DFT results

crystal, space group, functional, result, lab value
Mn5Rh7Te2, R-3m, r2SCAN, net moment 1.9 μB per atom, -
Hg2MnBr6, P-31m, r²SCAN+U+rVV10, volume 29 Å³ per atom, -
1T-TaSe2, -, r²SCAN+rVV10, volume 22 Å³ per atom, TaSe2 (P63/mmc): volume = 21.58 Å³/atom (diffraction)
Y2PdBi2, Pn-3m, PBE, net moment 0.0 μB per atom, -
Fe3CoAs, R3m, r2SCAN, net moment 1.9 μB per atom, -
Ca3ScPd12Ge2, R-3m, "a learned potential, on a structure that the potential relaxed and DFT didn't", "volume by a learned potential, on a structure that it relaxed and DFT didn't 17.34 Å³ per atom; formation energy by a learned potential, on a structure that it relaxed and DFT didn't -0.703 eV per atom; energy above rivals by a learned potential, on a structure that it relaxed and DFT didn't 43 meV per atom", -
ordered FeSe0.5S1.5, Pc, HSE06, theoretical least direct gap 2.57 eV, -
ZnB2O4, I-4, r2SCAN, bulk modulus 201 GPa, -
LiTl2MoF6, Fm-3m, r²SCAN+U, volume 15 Å³ per atom, -
pyrite-type PtSb2, Pa-3, the RPA on formation and cohesion (on PBEsol's orbitals), formation energy by the RPA -0.54 eV per atom, "formation enthalpy = -159.6 kJ/mol (powder, high-temperature direct synthesis calorimetry)"
WMoCl6, C2, r²SCAN+U, largest atomic moment 2.14 μB; magnetisation 0.00 T, -
Cr4B9, R3m, PBE, net moment 0.0 μB per atom, -